DFT results

| Crystal | Space group | experimental value | Functional | Result |
|---|---|---|---|---|
| CuNiS6 | P2/m | - | r2SCAN+rVV10 | maximum local moment m_max 0.75 Bohr magnetons; volume magnetization μ0M 0.06 T; spin polarization ratio at the Fermi energy (absolute value) 16 %; energy of the lowest non-ferromagnetic order relative to the ferromagnetic state 5 meV per magnetic atom |
| NaRuSn4 | I4/mcm, tetragonal | - | r2SCAN meta-GGA | mean atomic volume 22.9 Å³/atom |
| CaTiN2 | P4/nmm | - | r2SCAN meta-GGA | calculated direct gap Eg^dir 1.18 eV |
| NbPtBe | Pnma | - | r2SCAN meta-GGA | formation enthalpy -0.67 eV/atom |
| Nb2Mo2O11 | R-3m, rhombohedral | - | HSE06 hybrid DFT | calculated electronic band gap 3.53 eV |
| Cs2TlAsCl6 | Fm-3m, cubic | - | r2SCAN meta-GGA | formation enthalpy -1.51 eV/atom |
| RbCu3O2 | C2/c, monoclinic | - | r2SCAN meta-GGA | energy relative to competing phases 29 meV/atom |
| K7CuF9 | R3m, rhombohedral | - | r2SCAN meta-GGA | maximum local moment m_max 0.72 Bohr magnetons; volume magnetization μ0M 0.00 T; energy of the lowest non-ferromagnetic order relative to the ferromagnetic state -6 meV per magnetic atom |
| Nb2OsIrSn2 | R3m, rhombohedral | - | r2SCAN meta-GGA | total magnetic moment per atom 0.00 μB/atom |
| Ba4ZrV3O12 | P4mm, tetragonal | - | r2SCAN meta-GGA | ρ 6.21 g/cm3; energy relative to competing phases 65 meV/atom; E_coh per atom 6.21 eV/atom; DOS at EF 0.18 per eV per atom |
| CsBaPtAu | F-43m, cubic | - | r2SCANh | calculated direct gap Eg^dir 0.65 eV; ρ 8.66 g/cm3 |
| Ba2PbFeO6 | I4mm, tetragonal | - | r2SCAN meta-GGA | formation enthalpy -2.04 eV/atom |
| Ba2SiP4 | I-42d | - | r2SCAN meta-GGA | ρ 3.88 g/cm3; energy relative to competing phases -26 meV/atom; E_coh per atom 4.14 eV/atom |
| ScInF6 | P-31c, trigonal | - | DFT (PBE) | mean atomic volume 15.2 Å³/atom |
| Ba3MnFe2O9 | P-6m2 | - | r2SCAN meta-GGA | ρ 6.33 g/cm3; energy relative to competing phases 9 meV/atom; E_coh per atom 5.32 eV/atom |
| Rb2ReF6 | P-3m1, trigonal | - | r2SCAN meta-GGA | maximum local moment m_max 1.47 Bohr magnetons; volume magnetization μ0M 0.00 T; energy of the lowest non-ferromagnetic order relative to the ferromagnetic state -1 meV per magnetic atom |
| NiMn12Cl21F5 | P1, triclinic | - | r2SCAN+U+rVV10 | mean atomic volume 21.7 Å³/atom |
| Au2InSn2 | P63mc, hexagonal | - | r2SCAN meta-GGA | total magnetic moment per atom 0.00 μB/atom |
| NaEuTi2O6 | Cm, monoclinic | - | r2SCAN meta-GGA | total magnetic moment per atom 0.00 μB/atom |
| uranium(III) oxide | P-3m1, trigonal | - | r2SCAN meta-GGA | formation enthalpy -3.16 eV/atom |
| H6Si2O | Imm2 | H6Si2O (P212121): volume = 13.08 Å³/atom (diffraction) | DFT (PBE) | mean atomic volume 19.9 Å³/atom |
| KTcF6 | R-3m | - | r2SCAN meta-GGA | mean atomic volume 15.1 Å³/atom |
| ZrMnAl | Imma, orthorhombic | - | r2SCAN meta-GGA | total magnetic moment per atom 0.80 μB/atom |
| BaMo(PO4)2 | C2/m, monoclinic | volume = 14.06 Å³/atom (diffraction) | r2SCAN+U | mean atomic volume 14.2 Å³/atom |